Computed values

Formula  Space group  measured  Method  Result
Rb2SiI6  Fm-3m  -  r2SCAN+rVV10  E_form -0.9 eV atom⁻¹
KSi3AsSe5  P1  -  HSE06 hybrid DFT  computed band gap 2.5 eV
ScPt4Ga  P4/mmm  -  r2SCAN meta-GGA  magnetic moment 0.0 Bohr magnetons per atom
Ba2Sr2Os2O9  P321  -  r2SCAN meta-GGA  magnetic moment 0.0 Bohr magnetons per atom
K2BaOsO6  P21/c  -  GGA-PBE  V/N 17 Å³/atom
LuO(SH)  P4/nmm  -  HSE06 hybrid DFT  computed smallest direct band-gap energy E_g,dir 4.03 eV
CaAl2Si2-type BaMg2As2  P-3m1  -  GGA-PBE  E_form -1.0 eV atom⁻¹
TiNb  Pm-3m  -  GGA-PBE  magnetic moment 0.0 Bohr magnetons per atom
HfCo3B2  P6/mmm  -  r2SCAN meta-GGA  shear modulus 176 GPa; elastic modulus (E) 435 GPa
BaAl2Te4  P4/nbm  volume = 34.77 Å³/atom (diffraction)  GGA-PBE  V/N 36 Å³/atom
K2RuOsO6  Fm-3m  -  r2SCAN meta-GGA  V/N 12 Å³/atom
CoMnO4  I41md  -  r2SCAN meta-GGA  E_form -1.5 eV atom⁻¹